{"compound": "rhombohedral ordered In₀.₆Ga₀.₂Al₀.₂P", "space_group": "R3m", "method": "vdW-DF", "remark": "doubtful: it includes the strain energy of another functional's geometry", "E_form [eV per atom]": -0.33}
{"compound": "tetragonal ScHfCuZn intermetallic", "space_group": "P4mm", "method": "AM05", "average DOS within approximately ±0.2 eV of the Fermi level [states/eV per atom]": 1.112}
{"compound": "orthorhombic iridium cobalt nickel germanide Ir₂Co₅NiGe₄", "space_group": "Fmm2", "method": "DFT (LDA)", "net spin moment [Bohr magnetons per atom]": 0.39}
{"compound": "triclinic W₂Al₂S₅O₃", "space_group": "P1", "method": "DFT-PBEsol", "volume per atom [Å³/atom]": 15.5}
{"compound": "delta-WN", "method": "mBEEF", "volume per atom [Å³/atom]": 10.0, "observed": "volume 10.23 Å³/atom (diffraction)"}
{"compound": "NbW5Ta2", "space_group": "I4/mmm", "method": "PET-OMAD-S (machine-learned potential)", "bulk elastic modulus [GPa]": 247}
{"compound": "trigonal calcium silver telluride CaAg₂Te₂", "space_group": "P3̄m1", "method": "DFT-HSE06", "volume per atom [Å³/atom]": 27.8}
{"compound": "NaPtAgGe2", "space_group": "I-4m2", "method": "DFT-PBEsol", "minimum optical phonon frequency ω_min at the Γ point (imaginary modes negative) [cm⁻¹]": 45.79}
{"compound": "tetragonal Li₃PSe₄", "space_group": "I4̄2m", "method": "LDA+U", "directionally averaged hole effective mass (harmonic mean) [m₀]": 0.868, "isotropic shear modulus μ (Hill approximation) [GPa]": 9.07, "polycrystalline Young's modulus (Hill) [GPa]": 24.88, "elastic stiffness c11 [GPa]": 44.16, "elastic stiffness c12 [GPa]": 26.70}
{"compound": "orthorhombic Rb₂PdF₂Br₂", "space_group": "Pmm2", "method": "TM", "calculated Eg^dir [eV]": 1.381}
{"compound": "tetragonal barium gallium oxide Ba₂GaO₄", "space_group": "I4/mmm", "method": "r2SCAN+SOC", "average DOS within approximately ±0.2 eV of the Fermi level [states/eV per atom]": 1.248}
{"compound": "RhPdNi2Ge2", "space_group": "P4mm", "method": "WC", "average DOS within approximately ±0.2 eV of the Fermi level [states/eV per atom]": 0.398}